* Mn5SiB2 [I4/mcm], (001) surface: r2SCAN workfunction 4.60 eV
* MnZnSb [P21/m]: r2SCAN mass density 7.09 g/cc, signed distance to the hull of all other phases (positive above) 38 meV atom⁻¹, total density of states (TDOS) at E_F 0.40 per eV per atom [measured: MnZnSb (ZrSiSe type, P4/nmm): density = 7.11 g/cm³ (refined occupancies Mn 0.889, Zn 0.942, X-ray diffraction)]
* trigonal Ag2CaSe2 [P-3m1]: AFQMC on cohesion (against r2SCAN) cohesive energy correction ΔE_coh from AFQMC -0.08 eV atom⁻¹
* Ba5Sb2O2 [P4/mmm]: r2SCAN+rVV10 V/N 33.1 Å³/atom
* monoclinic lithium nitridoborate (Li3BN2) [P2_1/c], ion: Li, by: vacancy, directions: 1: a search for hops corrected in HSE06 (with a learned potential, which alone relaxed some or all structures) Li vacancy migration barrier along the lowest-energy path (HSE06) 0.35 eV
* monoclinic Ba2GeTe2Se2 [P2_1/m]: r2SCAN+rVV10 V/N 33.8 Å³/atom [measured: volume = 33.13 Å³/atom (diffraction)]
* monoclinic Al2MgSiN4 [Pc]: AFQMC on the volume (with the RPA's size correction) AFQMC atomic volume 10.59 Å³/atom, AFQMC volume correction 1.0 %, bulk modulus K calculated with AFQMC 197.1 GPa
* orthorhombic GaCoY [Pnma]: r2SCAN energy advantage of parallel spin alignment over the best alternative arrangement -90.3 meV per magnetic atom